First-principles data

Within PBEsol, WAlO4 (space group Cmmm, No. 65) is found to have a bulk modulus K of 254 GPa. Within r2SCAN, Al2Ag2SeS3 (space group C2, No. 5) is found to have a volume per atom of 22.0 Å^3/atom. Within HSE06, ZnLaSi (space group P63/mmc, No. 194) is found to have a bulk modulus K of 80 GPa. Within optB88-vdW, Au4Si (space group I-42m, No. 121) (-3% uniaxial deformation along [110]) is found to have a volume per atom of 18.4 Å^3/atom. C49 titanium disilicide (+1.5% uniaxial deformation along [001]) was studied in r²SCAN+D3(BJ)-ATM, where its D(E) averaged from about 0.2 eV below to about 0.2 eV above E_F equals 0.247 states/eV per atom, its strain-induced change in total energy equals 2.813 meV per atom and its uniaxial stress (+ tensile, − compressive) equals 4.266 GPa. RbCa2Cl5 (space group Immm) (at 3 GPa) was studied in PBEsol, where its minimum optical phonon frequency ω_min at the Γ point (imaginary modes negative) equals 65.98 cm⁻¹, its one-third of the trace of the high-frequency dielectric tensor equals 3.156 and its directionally averaged long-wavelength refractive index equals 1.776. Hf2GeS4Se2 (space group Cm, No. 8) (-0.5% uniaxial deformation along [010]) was studied in B3LYP, where its calculated E_gap equals 1.36 eV. InTl2KF4 (space group Pm, No. 6) was studied in r2SCAN, where its average nearest-neighbor distance around Tl (CN = 4) equals 2.583 Å and its average nearest-neighbor distance around In (CN = 4) equals 2.394 Å. Mg3ZnO4 (space group P4/mmm) was studied in B1WC, where its calculated E_gap equals 4.21 eV. InAg2Au (space group I-4m2, No. 119) was studied in PET-OMat-S (machine-learned potential), where its volume per atom equals 18.9 Å^3/atom. WO3 (space group Pm-3m) (+3.6% biaxial strain in the (111) plane, other dimensions held) was studied in PBEsol+SOC, where its minimum optical phonon frequency ω_min at the Γ point (imaginary modes negative) equals -388.9 cm⁻¹. Within PET-MAD-S 1.6 (machine-learned potential), W2Ru6Al3Ga (space group I4mm) is found to have a formation energy from the elements of -0.46 eV atom⁻¹. Within r2SCAN, TiTa2B6 (space group P6/mmm, No. 191) is found to have a calculated E_gap of 0.00 eV. Within PBEsol, Mg3Zn4S7 (space group R3m) is found to have a minimum optical phonon frequency ω_min at the Γ point (imaginary modes negative) of 35.12 cm⁻¹, a one-third of the trace of the high-frequency dielectric tensor of 5.202, an isotropic average of the lattice thermal conductivity tensor at 300 K of 14.73 W/(m·K), a 300 K lattice thermal conductivity (LTC) transverse to the c axis of 16.62 W/(m·K), a Tr(κ_L)/3 at 300 K with zero isotopic mass variance of 15.42 W/(m·K) and a directionally averaged long-wavelength refractive index of 2.281. Within PBEsol, Bi2S3 (bismuth sulfide) (space group R-3c, No. 167) is found to have a polycrystalline shear modulus in the Voigt-Reuss-Hill approximation of 11.05 GPa, an E_VRH of 31.06 GPa, an elastic stiffness c11 of 67.54 GPa, an elastic stiffness c12 of 52.23 GPa and an elastic stiffness c13 of 47.36 GPa. Measurements on Bi2S3 (Pnma) find a Young's modulus of 41.5 GPa. CuAl2W (space group P4/mmm, No. 123) (at the lattice parameters of WPt2Cu) was studied in SG4 (remark: doubtful), where its average v_F equals 5.381 10⁵ m/s.